Q: What does r²SCAN+rVV10 give for the (100) surface of Na2CoIrS4 in C2/m (no spin) (remark: may be polar)?
A: The γ_surf is 1.4 J/m2.

Q: What does r2SCAN give for the Sm-Cu-Al compound SmCu4Al8 in I4/mmm, tetragonal (remark: 4f moments left out)?
A: The magnetization M is 0.0 μB/atom.

Task: estimate the DFT code (PBEsol) result for HfO2: polar orthorhombic HfO2 with 1 F, 1 Si and 1 H added, and 1 Hf removed, in charge state +2, structure 12c627.
Answer: E − E_start 0.96 eV

Q: What does VASP (PBE) give for the cation-first AlIn3As2Sb2-on-InAs heterojunction at a strain of +0.25% (remark: positive if it keeps its carrier in the second material)?
A: The offset between the valence band maxima is -0.229 eV and the conduction band offset (CBO) is 0.569 eV.

Task: estimate the r2SCAN result for the sodium neodymium titanium oxide NaNdTi2O6 in Pmn21, orthorhombic.
Answer: incompressibility 165 GPa

Q: What does r²SCAN+rVV10 give for sulvanite-type copper tantalum sulfide?
A: The crystallographic density D_x is 5.13 g/cm^3, the formation energy ΔE_cp relative to the most competing phases is -39 meV/atom and the energy of cohesion is 4.83 eV per atom.

Q: What does r2SCAN give for CaIrPdSi2 in I-4m2?
A: The magnetization M is 0.0 μB/atom.

Q: What does r2SCAN give for ordered K0.875Li0.125ScCl2F2 in Fmm2, orthorhombic?
A: The formation energy is -3.2 eV per atom.

Task: estimate the DFT code (PBEsol) result for Si: silicon with 1 F and 2 Si added, structure 3dae2d.
Answer: E − E_start -1.62 eV

Task: estimate the VASP (PBEsol with hybrid band edges) result for 4H-SiC, doped with 10^18.5 cm⁻³ Al, grown at 1750 °C with anion share 1.
Answer: log10 of the hole concentration in cm⁻³ 16.24, log₁₀ of the concentration of compensating charges in cm⁻³ 14.23 and supersaturation (μ − μ_sat) -0.876 eV

Task: estimate the VASP (PBEsol) result for germanium–silicon with 50% silicon content, grown at 850 °C and doped with aluminum to 10^19.5 atoms/cm³ (remark: in holes, at the solubility limit).
Answer: base-10 logarithm of the doping limit per cm³ 20.23

Q: What does PBE give for the Ta-Tc compound TaTc in Pm-3m, cubic?
A: The volume per atom is 16 Å^3/atom.
In the lab, it shows a volume of 15.96 Å³/atom (diffraction).

Q: What does vdW-DF-cx give for the hafnium tin oxide HfSnO3 in R-3, rhombohedral?
A: The calculated E_g is 2.3 eV.

Q: What does r2SCAN give for the iron cobalt arsenide FeCoAs in P-62m, hexagonal?
A: The volume per atom is 12 Å^3/atom.

Q: What does HSE06+D3 give for CuSe3Br in Pmna, orthorhombic?
A: The formation energy is -0.2 eV per atom.

Task: estimate the r2SCAN result for the radium nickel silicide RaNiSi in Pnma, orthorhombic.
Answer: crystallographic density D_x 6.60 g/cm^3, formation energy ΔE_cp relative to the most competing phases 11 meV/atom, energy of cohesion 4.02 eV per atom and DOS at the Fermi level 0.66 per eV per atom